Computed values

GaAlSb2 [R3m]
functional: PBE+D3(BJ)
cell volume per atom: 29 A^3/atom

Ir2CoPtAl4 [Cmmm]
functional: r2SCAN meta-GGA
cell volume per atom: 13 A^3/atom

CdCoF4 [Cmmm], spins antiparallel between neighbouring (001) planes
functional: DFT (PBEsol)
cell volume per atom: 13 A^3/atom

SiHfO4 [Cmmm]
functional: PET-OMat-S (machine-learned potential)
cell volume per atom: 10 A^3/atom
experimental value: SiHfO4 (I41/amd): volume = 10.73 Å³/atom (diffraction)

SnGeSi2N4 [I-4]
functional: vdW-DF
cell volume per atom: 14 A^3/atom

CSi2O6 [C222], P = 12 GPa
functional: DFT (PBE)
cell volume per atom: 11 A^3/atom

GeSi11 [P3m1]
functional: r2SCAN meta-GGA
cell volume per atom: 20 A^3/atom

Cd5ZnSe6 [R3]
functional: WC
cell volume per atom: 27 A^3/atom

6H-SiC [P63mc], started as P63mc (form 2)
functional: DFT-LDA
cell volume per atom: 10 A^3/atom
experimental value: volume = 10.36 Å³/atom (6-layer polytype, diffraction)

SnSiGe [Cm]
functional: DFT (PBE)
cell volume per atom: 26 A^3/atom

B1 AgCl, P = 4 GPa
functional: DFT (PBE)
cell volume per atom: 21 A^3/atom
experimental value: AgCl (Fm-3m) at ambient pressure: volume = 21.33 Å³/atom (diffraction)

BeAu4S6 [R-3m]
functional: PET-MAD-S 1.6 (machine-learned potential)
cell volume per atom: 24 A^3/atom

Zn5Se2Te3 [I-4m2]
functional: DFT-LDA
cell volume per atom: 26 A^3/atom

rock-salt TiN
functional: DFT (PBE)
cell volume per atom: 10 A^3/atom
experimental value: volume = 9.51 Å³/atom (diffraction)

CdHgBr2I2 [P-4m2], (001) biaxial strain, ε = +3%
functional: PBE+D3(BJ)
cell volume per atom: 37 A^3/atom

ZrCrN2 [P-3m1]
functional: MACE-MPA-0 (machine-learned potential)
remark: not the ground state
cell volume per atom: 11 A^3/atom